Compound & Space group & System & Theory & Remark & Conduction band minimum below the vacuum level [eV] & measured \\
\hline
ZnSiN$_{2}$(11$\bar{2}$0) slab & P3m1, No. 156 & thickness t = 6.1 Å & PW91 & - & 4.1 & - \\
HgZnSe2 & P3m1 & (11-20) surface, 8.3 Å film & revPBE & - & 4.2 & - \\
wurtzite AlN(10$\bar{1}$0) slab & - & thickness t = 10.9 Å & GGA-PBEsol & - & 3.1 & AlN (wurtzite, P63mc): electron affinity = 1.9 eV (298 K) \\
HfZrO4 & C2/m & sheet, 2 layers & rVV10 & - & 3.6 & - \\
ordered Ge$_{0.5}$Si$_{0.5}$O$_{2}$(001) slab & C2, No. 5 & thickness t = 19.0 Å & SCAN & - & 4.8 & - \\
cuprite-type Ag$_{2}$O(111) slab & - & thickness t = 10.9 Å & GGA-PBEsol & - & 4.7 & - \\
Hf2SSe3 & C2/m & sheet, 2 layers & PBE+D3(BJ) & - & 5.1 & - \\
Ga$_{2}$AlPAs$_{2}$(100) slab & I$\bar{4}$m2, No. 119 & thickness t = 5.9 Å & GGA-PBEsol & - & 5.0 & - \\
WSSe & R3m, No. 160 & freestanding sheet, 1-layer & PBE+D3(BJ) & doubtful & 3.2 & - \\
SnGeO4 & Cmmm & (010) surface, 16.4 Å film & HSE06@PBE & - & 6.2 & - \\
zinc-blende ZnTe(110) slab & - & thickness t = 13.1 Å & r2SCAN meta-GGA & - & 3.3 & ZnTe (zincblende, F-43m): electron affinity = 3.53 eV (300 K) \\
In3GaSb4 & Cm & (010) surface, 6.9 Å film & GGA-PBE & - & 4.3 & - \\
NaSbTe$_{2}$(11$\bar{2}$0) slab & R$\bar{3}$m, No. 166 & thickness t = 8.7 Å & PBE0@PBE & - & 3.2 & - \\
NaBiS$_{2}$(11$\bar{2}$0) slab & R$\bar{3}$m, No. 166 & thickness t = 12.0 Å & revPBE+D3(BJ) & - & 3.0 & - \\
GaAl$_{2}$N$_{3}$ & - & slab cut parallel to the (010) plane, ~14 Å thick ({110} of the parent cubic lattice), outermost Al replaced by Y & GGA-PBEsol & - & 1.8 & - \\
InGaAlAs$_{3}$ & - & slab cut parallel to the (010) plane, thickness ≈ 10 Å, indexed as {100} in the underlying tetragonal cell, Sb substituted for the outermost As & GGA-PBE & - & 4.1 & - \\
rhombohedral Bi$_{2}$Se$_{3}$ & R$\bar{3}$m, No. 166 & freestanding sheet, 3-layer slab & rev-vdW-DF2 & - & 5.4 & - \\
delafossite YCuO2 & R-3m & (11-20) surface, 7.0 Å film & revPBE & - & 1.6 & - \\
monoclinic ZrO2 & P21/c & (100) surface, 15.2 Å film & GGA-PBE & - & 3.8 & ZrO2 (phase not stated): electron affinity = 2.4 eV \\
ordered In$_{0.5}$Al$_{0.5}$N(110) slab & I$\bar{4}$2d, No. 122 & thickness t = 9.9 Å & r2SCAN meta-GGA & - & 4.0 & - \\
SiGe & R-3m & (10-10) surface, 3.4 Å film, hydrogen-capped & HSE06@PBE & - & 2.6 & - \\
zinc-blende CdS(110) slab & F$\bar{4}$3m, No. 216 & thickness t = 12.4 Å & HSE06@PBE & - & 4.3 & CdS (P63mc): electron affinity = 4.8 eV (single crystal, photoemission) \\
Ga4Al2Sb3As3 & Cm & (010) surface, 18.8 Å film & GGA-PBE & - & 4.2 & - \\
ordered SrZr$_{0.5}$Ti$_{0.5}$O$_{3}$(100) slab & I4/m, No. 87 & thickness t = 8.4 Å & GGA-PBEsol & - & 3.1 & - \\